First-principles data

GW (G0W0 from PBE) run on sodium metaniobate (space group R3m, #160) finished: computed band gap = 3.98 eV; vs expt.: NaNbO3 (Pbcm): band gap 3.4 eV (photoconductivity)
DFT (PBEsol) run on ScInAl2N4 (space group P3m1), at 1.5 GPa finished: change in volume = -0.890 %
PET-OMAD-S (machine-learned potential) run on Zr3Ge3N8 (space group R-3m, #166) (remark: without LO-TO splitting) finished: highest zone-center phonon frequency = 771 cm-1
DFT (PBEsol) run on InTiN2 (space group C2/m, #12), +0.5% uniaxial strain along [010] finished: density of states within about 0.2 eV of the Fermi level = 0.417 states/eV per atom
DFT (PBEsol) run on Al8MoTi3 (space group Amm2, #38), -0.75% uniaxial strain along [100] finished: density of states within about 0.4 eV of the Fermi level = 0.559 states/eV per atom, energy relative to the unstrained cell = 0.515 meV/atom, uniaxial stress, positive in tension = -1.200 GPa
MACE-MPA-0 (machine-learned potential) run on hexagonal tungsten mononitride (space group P-6m2, #187), -0.75% uniaxial strain along [11-20] (remark: without LO-TO splitting) finished: highest zone-center phonon frequency = 581 cm-1
DFT (PBEsol) run on aluminum orthoarsenate (space group P3_121, #152), +1.5% biaxial strain in the (0001) plane finished: computed smallest direct gap = 3.987 eV
DFT (PBEsol) run on Sc2Au2O3Se3 (space group C2), +1% uniaxial strain along [100] finished: longest distance from Sc to its first shell of neighbours = 1.948 Å, mean transverse strain = -0.507 %
PET-OMAD-S (machine-learned potential) run on YHg (space group Pm-3m, #221) finished: volume = 24.6 Å³/atom; vs expt.: volume 24.96 Å³/atom (diffraction)
WC run on wurtzite GaP (space group P63mc) finished: mean electron effective mass = 0.18 m_e; vs expt.: GaP (zincblende, F-43m): electron mass 0.35 m_e
DFT (r2SCAN) run on AuAg (space group Pm) finished: density of states within about 0.2 eV of the Fermi level = 0.241 states/eV per atom
DFT (PBEsol) run on Ga2PAs (space group Pmn2_1, #31), +2% biaxial strain in the (001) plane, other dimensions held finished: lowest optical phonon at the zone centre (negative if imaginary) = 76.75 cm⁻¹
DFT (PBEsol) run on MoPt2-type Ni2V, +2% uniaxial strain along [100] finished: lowest optical phonon at the zone centre (negative if imaginary) = 194.3 cm⁻¹
optB88-vdW run on NaLaRu2O6 (space group P4/mmm) finished: net magnetic moment = 0.08 μB/atom
MACE-MPA-0 (machine-learned potential) run on BaIn2HfO6 (space group P4/mmm) (remark: without LO-TO splitting) finished: highest zone-center phonon frequency = 733 cm-1
DFT (PBEsol) run on cubic perovskite YAlO3 (space group Pm-3m) finished: hole mass (harmonic mean over directions) = 0.763 m_e
DFT (PBEsol) run on red copper oxide (space group R-3m, #166), +1.2% uniaxial strain along [1-100] finished: lowest optical phonon at the zone centre (negative if imaginary) = 73.61 cm⁻¹
WC run on MnMoB2 (space group I4_1md, #109) finished: net magnetic moment = 0.44 μB/atom
DFT (PBE) run on indium(II) sulfide, freestanding sheet, +1.5% uniaxial strain in its plane, at right angles to a shortest lattice vector finished: energy relative to the unstrained cell = 1.190 meV/atom, uniaxial stress, positive in tension = 0.781 N/m
DFT (r2SCAN) run on Ge3SnSe2Te2 (space group Pmmm) finished: formation energy = -0.09 eV/atom
DFT (r2SCAN) run on TiMg2GeO6 (space group R3, #146), at 10 GPa finished: hole mass (harmonic mean over directions) = 1.559 m_e
GFN1-xTB (tight binding) run on VMo2WS8 (space group Pmm2, #25), +3% biaxial strain in the (001) plane finished: computed band gap = 0.00 eV
MACE-MPA-0 (machine-learned potential) run on CdHg2STe2 (space group P3m1) finished: lowest optical phonon at the zone centre (negative if imaginary) = 20.54 cm⁻¹
DFT (PBEsol) run on Ni2AsBr (space group P-4m2) finished: lowest optical phonon at the zone centre (negative if imaginary) = 93.07 cm⁻¹
B3LYP run on GaScCu2O4 (space group P-3m1, #164) finished: computed smallest direct gap = 3.966 eV
MACE-MPA-0+D3(BJ) (machine-learned potential) run on B4N3P (space group P-6m2, #187) finished: formation energy = -0.39 eV/atom
PBE+D3(BJ) run on ZrHf3S8 (space group C2/m, #12), +1.6% uniaxial strain along [001] finished: volume = 21.9 Å³/atom
DFT (PBEsol) run on MnRbH3 (space group Pm-3m, #221) finished: lattice constant a = 3.983 Å, density = 3.768 g/cm³, mean distance to the nearest neighbour = 2.157 Å
DFT-LDA run on Sn2Ge2Se3Te (space group Pm) finished: volume = 24.6 Å³/atom
DFT (PBE) run on NbAlPbLaO6 (space group F-43m, #216), -1% biaxial strain in the (111) plane finished: volume = 12.2 Å³/atom
MACE-MPA-0 (machine-learned potential) run on Ge2SnSiO8 (space group Immm, #71) finished: volume = 10.0 Å³/atom
DFT (PBE) run on LiInS (space group P4/mmm, #123) finished: elastic Debye temperature = 252.3 K